First-principles data

Li2ZrO3 [Cmmm] | WC | calculated bandgap 3.53 eV [measured: Li2ZrO3 (C2/c): smallest direct gap 5.5 eV (powder, UV-vis diffuse reflectance)]
Ti<sub>3</sub>Zr<sub>3</sub>Ge<sub>2</sub>P [P-62m, no. 189] | PBEsol | calculated bandgap 0.00 eV
L10 PdMn [P4/mmm, no. 123], uniaxial strain ε = -0.75% along [110] | LDA (VWN) | calculated bandgap 0.00 eV
Mg<sub>3</sub>CaH<sub>4</sub>As<sub>4</sub> [P2, no. 3] | PBEsol+D3(BJ) | calculated bandgap 0.85 eV
CuInAu2Sn2 [R3m] | HSE06 | calculated bandgap 0.00 eV
γ-Si3N4 [Fd-3m], +3% uniaxial strain along [111] | PBEsol | calculated bandgap 2.95 eV [measured: unstrained Si3N4 (Fd-3m): band gap 5.05 eV]
CdZn4S5 [R3m], +5.4% shear strain between [0001] and [11-20] | HSE06 | calculated bandgap 2.67 eV [measured: CdZn4S5 (alloy, F-43m): band gap 3.25 eV (film, 190 nm, optical absorption)]
Ba2Mg2As2O [I4/mmm] | vdW-DF-cx | calculated bandgap 0.38 eV